Calculated properties

We ran GGA-PBEsol on ordered Sn₀.₂₅Ge₀.₇₅O₂ in Cmmm, orthorhombic (uniaxially strained by -1.2% along [010]) and found that its first-shell Ge bond distance (max.) is 1.936 angstrom and its average strain perpendicular to the loading direction is 0.125 %.
When TaNb₂VO₁₀ in Pm, monoclinic (uniaxially strained by -2.4% along [010]) is calculated with r²SCAN, the computed lowest direct bandgap is 2.088 eV.
When WTiO4 in Cmmm is calculated with GGA-PBE, the DOS at E_F is 0.632 states/eV per atom, the G_VRH is 109.7 GPa and the Young's modulus (Voigt–Reuss–Hill average) is 284.5 GPa.
When ordered Ba₀.₅Sr₀.₅Ga₂Te₄ in C2, monoclinic (uniaxially strained by -0.75% along [001]) is calculated with GGA-PBEsol, the energy relative to the unstrained structure is 0.239 meV/atom and the σ_uniaxial (tensile > 0) is -0.265 GPa.
In experiments on unstrained PbZrO3 (Pbam), the volume is 14.25 Å³/atom (300 K, diffraction). When lead zirconium oxide in P4mm, tetragonal (+1.5% (100) biaxial strain) is calculated with GGA-PBE, the cell volume per atom is 15.3 Å³ per atom.
We ran PBE+D3 on perovskite magnesium metagermanate (uniaxially strained by -3% along [001]) and found that its directionally averaged hole effective mass (harmonic mean) is 1.635 m_0, its energy relative to the unstrained structure is 7.229 meV/atom and its σ_uniaxial (tensile > 0) is -8.058 GPa.
As measured, AlN (P63mc) has a bulk modulus of 201 GPa (ceramic, hot pressed, 1% porosity). When layered hexagonal aluminium nitride is calculated with AM05, the bulk modulus K is 214 GPa.
When LuYNi₄Si₄ in C2/m, monoclinic (-0.75% (001) biaxial strain) is calculated with WC, the near-Fermi-level density of states (DOS, window half-width ≈ 0.2 eV) is 0.594 states/eV per atom.
When BaYCu₂O₅ in P4/mmm, tetragonal is calculated with r²SCAN, the cell volume per atom is 12.3 Å³ per atom.
When ZrVHg in I4mm is calculated with GGA-PBEsol, the cell volume per atom is 18.3 Å³ per atom.
Measurements on unstrained CuGaO2 (Pna21) find a volume of 11.90 Å³/atom (293 K, diffraction). When wurtzite-derived beta-copper(I) gallium oxide (-0.5% (100) biaxial strain) is calculated with GGA-PBEsol, the cell volume per atom is 11.6 Å³ per atom.
We ran Stillinger-Weber (force field) on wurtzite HgS in P63mc (-3.6% uniaxial strain along [11-20]) and found that its min. optical phonon freq. at Γ (imag. as negative) is 53.70 cm-1.
When ordered Sn₀.₅Ge₀.₅Te in Pm, monoclinic is calculated with GGA-PBEsol, the crystal density is 6.450 g/cm3, the average distance from each atom to its closest neighbor is 2.916 angstrom, the cell length a is 7.577 angstrom, the cell parameter along the b axis is 4.289 angstrom, the unit-cell parameter c is 10.61 angstrom and the ∠(a, c) of the conventional cell is 90.50 deg.
We ran PET-OMat-S+D3(BJ) (machine-learned potential) on Y₂Al₃B₃N₈ in Pm, monoclinic and found that its E_form is -1.04 eV/atom.
When unstrained VH0.5 (alloy) is measured, the band gap is 0 eV (a metal, no gap). We ran GGA-PBEsol on divanadium hydride in C2/m, monoclinic (+3% (001) biaxial strain) and found that its computed E_gap is 0.00 eV.
When germanium monoselenide in P6₃mc, hexagonal (2 GPa) is calculated with PET-OMat-S (machine-learned potential), the relative enthalpy (rocksalt structure taken as zero) is 153.9 meV/atom.
When Ta6GeSi in Pm-3 (-1% biaxial strain in the (001) plane) is calculated with GGA-PBEsol, the cell volume per atom is 16.3 Å³ per atom.
We ran rev-vdW-DF2 on ScGe₂GaTe₅ in P3m1, trigonal and found that its cell volume per atom is 27.9 Å³ per atom.
We ran LDA on WSnTe₄ in P3m1, trigonal (remark: doubtful: it includes the strain energy of another functional's geometry) and found that its E_form is 0.13 eV/atom.
When a sheet of Hf3S4Se2 (-0.5% uniaxial strain in its plane, at right angles to a shortest lattice vector) is calculated with PBE0@PBE, the computed E_gap is 2.43 eV.
When K₃LaI₆ in Fm3̄m, cubic is calculated with SevenNet-0 (machine-learned potential), the E_form is -1.56 eV/atom.
We ran LDA on PbFe2OS2 in Pmmn and found that its magnetic moment is 0.87 μB per atom.
As measured, unstrained SiO2 (P6222) has a volume of 13.23 Å³/atom (diffraction). We ran GGA-PBE on β-quartz silicon dioxide (+1.2% (0001) biaxial strain) and found that its cell volume per atom is 14.2 Å³ per atom.
When KTiOTe in Pmm2, orthorhombic (in the KTiOSe lattice) is calculated with LAK, the near-Fermi-level density of states (DOS, window half-width ≈ 0.2 eV) is 0.111 states/eV per atom, the spin polarization around the Fermi energy is 43.97 % and the highest spin magnetic moment among all atomic sites is 0.910 μ_B.